DFT results

cubic potassium hexabromotellurate(IV) [Fm-3m], -1% uniaxial strain along [001]; HSE06; calculated band gap 2.56 eV [lab value: unstrained K2TeBr6 (P21/c): optical gap = 2.17 eV (optical)]
PbCo2V [I4/mmm], on the lattice of VCo2Ge; PBEsol+SOC; calculated band gap 0.00 eV
beta-indium(II) selenide [P63/mmc], -2% uniaxial strain along [0001]; r2SCAN+D3(BJ); calculated band gap 0.73 eV [lab value: unstrained InSe (P63/mmc): band gap = 1.28 eV]
SrLaZn2Si2 [P-3m1], +2.25% biaxial strain in the (0001) plane; BLYP; calculated band gap 0.00 eV
Ti2HfS2Se4 [P3m1]; HSE06+D3(BJ) (remark: doubtful); calculated band gap 0.32 eV
YO3 [Cmcm], on the lattice of LaO3; HSE06; calculated band gap 0.00 eV
ZrTeClI [R3m]; HSE06+D3(BJ); calculated band gap 1.03 eV
CoV11 [Immm]; HISS; calculated band gap 0.00 eV
Ni4W3NbGe4 [Pm], -0.75% biaxial strain in the (001) plane; HSE06; calculated band gap 0.00 eV
SnCoCuSe4 [Imma]; HSE12s; calculated band gap 0.58 eV
anti-K2NiF4-type Ca4As2O, +1.5% biaxial strain in the (100) plane, other dimensions held; DD-r2SCANH; calculated band gap 2.24 eV
C4H10Br2AuN10 [P-1]; HSE06+D3(BJ) (remark: doubtful: the cells may be in different spin or electronic states, so their differences needn't come from the stated change); calculated band gap 0.00 eV
LiNaSO4 [I-4]; B1WC; calculated band gap 7.39 eV
CuPdPtV [F-43m]; SCAN+rVV10; calculated band gap 0.00 eV
C4H7I2NS2 [Cc], +1.6% uniaxial strain along [010]; HSE06; calculated band gap 3.18 eV
SnIn2Cu6Sb [Pmm2]; r2SCAN; calculated band gap 0.00 eV
NbLaBa2O6 [C2/m]; DD-r2SCANH; calculated band gap 5.26 eV
ordered Zn0.25Hg0.75Te [Amm2], on the lattice of CdHg3Te4; vdW-DF; calculated band gap 0.00 eV
ZnHg2Pb2Te5 [I-4m2]; HSE06; calculated band gap 0.99 eV
TaSn2 [P6422]; PBEsol; calculated band gap 0.00 eV
Fe2As2N3Br3 [P1]; HSE06; calculated band gap 0.99 eV
Zr3VSe5Te3 [P3m1], on the lattice of VPt3Se5Te3; rVV10; calculated band gap 0.00 eV
SrCaSSe [R3m]; HSE06; calculated band gap 3.15 eV
Pd3Co4 [I4/mmm]; v2-sregTM; calculated band gap 0.00 eV